DFT results

lithiophilite (LiMnPO4), biaxially strained by -1.2% in the (001) plane
functional: PBE
directional harmonic mean hole mass ⟨1/mh*⟩⁻¹: 2.729 m₀
maximum atom-resolved spin moment: 4.522 μB
E_strained − E_unstrained: 2.167 meV/atom
⟨σ∥⟩ (tension positive): -2.275 GPa
observed: unstrained LiMnPO4 (Pnma): ordered moment = 4.29 μB (for Mn)

trigonal PbMgSSe (space group P3m1, #156)
functional: LDA
directional harmonic mean hole mass ⟨1/mh*⟩⁻¹: 0.570 m₀

tetragonal InGa2N3 (space group I-4m2, #119)
functional: PBE
directional harmonic mean hole mass ⟨1/mh*⟩⁻¹: 0.230 m₀

GaBO2S (space group Ima2), +2.4% shear strain between [010] and [001]
functional: AM05
remark: doubtful
directional harmonic mean hole mass ⟨1/mh*⟩⁻¹: 3.137 m₀

β-Si3N4 (space group P6_3/m, #176), biaxially strained by +0.5% in the (10-10) plane
functional: GFN1-xTB (tight binding)
directional harmonic mean hole mass ⟨1/mh*⟩⁻¹: 1.666 m₀
E_strained − E_unstrained: 0.608 meV/atom
⟨σ∥⟩ (tension positive): 1.712 GPa

CdMgSSe (space group P3m1), +0.5% biaxial strain in the (11-20) plane
functional: PBEsol
directional harmonic mean hole mass ⟨1/mh*⟩⁻¹: 0.403 m₀
E_strained − E_unstrained: 0.274 meV/atom
⟨σ∥⟩ (tension positive): 0.363 GPa

rhombohedral Li6CSe (space group R-3m, #166)
functional: PBEsol
directional harmonic mean hole mass ⟨1/mh*⟩⁻¹: 0.428 m₀

tetragonal Na3CuO3 (space group P4_2/mnm, #136), biaxially strained by +0.75% in the (110) plane
functional: LDA
remark: doubtful
directional harmonic mean hole mass ⟨1/mh*⟩⁻¹: 6.649 m₀

rhombohedral CuAgTa2O6 (space group R32, #155)
functional: PBE
remark: doubtful
directional harmonic mean hole mass ⟨1/mh*⟩⁻¹: 4.271 m₀

B2Se3 (space group R-3c)
functional: r2SCAN+rVV10
directional harmonic mean hole mass ⟨1/mh*⟩⁻¹: 0.445 m₀

orthorhombic CaCdPI (space group Pmm2, #25), under an applied pressure of 1 GPa
functional: PBE
remark: doubtful
directional harmonic mean hole mass ⟨1/mh*⟩⁻¹: 1.983 m₀

trigonal W2MoO9 (space group P-3m1, #164), under uniaxial strain of +1.6% in the [0001] direction
functional: PBE
remark: doubtful: the gap is so narrow that the bands may be inverted
directional harmonic mean hole mass ⟨1/mh*⟩⁻¹: 1.685 m₀

monoclinic Fe2GeS2Se (space group Pc, #7), under uniaxial strain of -2.4% in the [001] direction
functional: AM05
remark: doubtful
directional harmonic mean hole mass ⟨1/mh*⟩⁻¹: 0.551 m₀

HfPtSSe3, two-dimensional structure
functional: PBE
directional harmonic mean hole mass ⟨1/mh*⟩⁻¹: 0.314 m₀

Pb3HfTi2O9 (space group P4/mmm)
functional: PBE
directional harmonic mean hole mass ⟨1/mh*⟩⁻¹: 0.420 m₀

rhombohedral AgLaTe2 (space group R-3m, #166)
functional: PBE
directional harmonic mean hole mass ⟨1/mh*⟩⁻¹: 0.481 m₀

hexagonal BaSnGe3O9 (space group P-6c2, #188), biaxially strained by +1.2% in the (10-10) plane
functional: PBEsol
remark: doubtful
directional harmonic mean hole mass ⟨1/mh*⟩⁻¹: 3.284 m₀

LiNbO3-type ZnTiO3, under uniaxial strain of +1% in the [1-100] direction
functional: PBE
directional harmonic mean hole mass ⟨1/mh*⟩⁻¹: 1.976 m₀
E_strained − E_unstrained: 0.590 meV/atom
tension-positive uniaxial stress: 1.895 GPa

rhombohedral CdZn3SSe3 (space group R3m, #160)
functional: r2SCAN
directional harmonic mean hole mass ⟨1/mh*⟩⁻¹: 0.320 m₀

tetragonal SnS2 (space group I-42d, #122), [001]–[110] shear strain: +1.2%
functional: revPBE
directional harmonic mean hole mass ⟨1/mh*⟩⁻¹: 0.509 m₀

Al2PAs (space group P-4m2), on the lattice of Ga2PAs
functional: LDA
directional harmonic mean hole mass ⟨1/mh*⟩⁻¹: 0.284 m₀

ScInSi2O7 (space group C2)
functional: mBJ
directional harmonic mean hole mass ⟨1/mh*⟩⁻¹: 2.748 m₀

rhombohedral Ge2SiN4 (space group R3m, #160), biaxially strained by +1.5% in the (11-20) plane
functional: PBEsol
directional harmonic mean hole mass ⟨1/mh*⟩⁻¹: 0.694 m₀
E_strained − E_unstrained: 7.829 meV/atom
⟨σ∥⟩ (tension positive): 8.801 GPa

Rb2AgInCl6 double perovskite, biaxially strained by -1.5% in the (001) plane
functional: mBJ
remark: doubtful
directional harmonic mean hole mass ⟨1/mh*⟩⁻¹: 0.904 m₀

monoclinic GaAlB2N4 (space group Cm, #8), biaxially strained by -2% in the (100) plane
functional: PBEsol
directional harmonic mean hole mass ⟨1/mh*⟩⁻¹: 0.750 m₀
E_strained − E_unstrained: 13.00 meV/atom
⟨σ∥⟩ (tension positive): -12.74 GPa

monoclinic ordered ZnS0.75Te0.25 (space group Cm, #8)
functional: PBE
remark: doubtful
directional harmonic mean hole mass ⟨1/mh*⟩⁻¹: 0.330 m₀

wurtzite GaP (space group P63mc), +0.8% biaxial strain in the (10-10) plane
functional: PBEsol
directional harmonic mean hole mass ⟨1/mh*⟩⁻¹: 0.237 m₀
E_strained − E_unstrained: 1.412 meV/atom
⟨σ∥⟩ (tension positive): 1.427 GPa
observed: unstrained GaP (cubic, F-43m): hole mass = 0.6 m_e

Hf3ZrS8 (space group P-4m2)
functional: vdW-DF-C09
directional harmonic mean hole mass ⟨1/mh*⟩⁻¹: 0.363 m₀

monoclinic Sn7PbO8 (space group Cm, #8)
functional: LDA
remark: doubtful: it relaxed to a cell whose proportions differ from the given one's by over 8%
directional harmonic mean hole mass ⟨1/mh*⟩⁻¹: 1.196 m₀

ZnSnBr6, sheet
functional: PBE+D3(BJ)
remark: doubtful
directional harmonic mean hole mass ⟨1/mh*⟩⁻¹: 0.895 m₀

trigonal ordered GaSe0.75S0.25 (space group P3m1, #156), biaxially strained by +1% in the (0001) plane
functional: PBE+D3
directional harmonic mean hole mass ⟨1/mh*⟩⁻¹: 0.234 m₀
⟨σ∥⟩ (tension positive): 1.002 GPa

monoclinic Mg2GeHfO6 (space group Cc, #9)
functional: LDA
remark: doubtful
directional harmonic mean hole mass ⟨1/mh*⟩⁻¹: 8.653 m₀